Computed values

Cs$_2$SeN$_2$ in R$\bar{3}$m
functional: SCAN
conduction-band effective mass: 1.11 m₀

orthorhombic Sb2Se3 in Pnma, -2% uniaxial strain along [001]
functional: rVV10
calculated lowest direct band-gap energy E$_{dir}$: 0.698 eV
experimental value: unstrained Sb2Se3 (orthorhombic, Pnma): smallest direct gap = 1.17 eV (298 K)

Y$_3$PdZn$_2$ in P$\bar{3}$m1
functional: r2SCAN+SOC
volume: 22 Å³ per atom

Ac4N2Se2O in Cm
functional: DFT-PBEsol
volume: 28 Å³ per atom

WPtCu in P4/nmm, under biaxial strain of -2% in the (110) plane
functional: DFT (r2SCAN)
a-axis length: 2.759 Å
cell length c: 11.02 Å
ρ$_{calc}$: 17.55 g cm⁻³
average nearest-neighbor distance ⟨d$_{NN}$⟩: 2.573 Å
smallest first-neighbour distance of tungsten: 2.688 Å
longest W–X distance (X = first-shell neighbor): 2.934 Å

Y$_2$SSeH$_2$ in P$\bar{3}$m1
functional: DFT-PBEsol
conduction-band effective mass: 0.27 m₀

Sb$_3$O$_4$Br in P4/mmm
functional: GW (G0W0@r2SCAN)
optical absorption threshold at 10 per micron: 3.234 eV
reflectance (589 nm): 21.41 %
589 nm refractive index: 2.723
extinction coefficient at 589 nm: 0.001
193 nm refractive index: 2.577
extinction coefficient at 193 nm: 1.918

Na$_4$HgP$_2$ in R$\bar{3}$m
functional: DFT (r2SCAN)
mean phonon thermal conductivity κ$_{ph}$ at a temperature of 300 K: 2.272 W m⁻¹ K⁻¹
κ$_{lat}$ ⊥ c at 300 K: 2.426 W m⁻¹ K⁻¹
κ$_{ph}$ ∥ c at 300 K: 1.965 W m⁻¹ K⁻¹
Tr(κ$_L$)/3 at 300 K with zero isotopic mass variance: 2.276 W m⁻¹ K⁻¹

K$_3$F$_2$Br in Immm, [100] axis strained uniaxially by +1.5%
functional: SevenNet-0 (machine-learned potential)
remark: without LO-TO splitting
highest optical phonon frequency at Γ: 213 cm^-1

CsNaZnS$_2$ in I$\bar{4}$m2
functional: hybrid DFT (HSE06)
remark: without LO-TO splitting
highest optical phonon frequency at Γ: 347 cm^-1

gallium(III) oxide (Ga$_2$O$_3$) in Pbcn, under biaxial strain of +2% in the (100) plane
functional: DFT (r2SCAN)
volume: 10 Å³ per atom
experimental value: unstrained Ga2O3 (C2/m): volume = 10.44 Å³/atom (273 K, diffraction)

Hf$_4$ZnN$_2$S in P$\bar{6}$m2
functional: DFT (r2SCAN)
DOS within ~0.2 eV of E$_F$: 0.286 states/eV per atom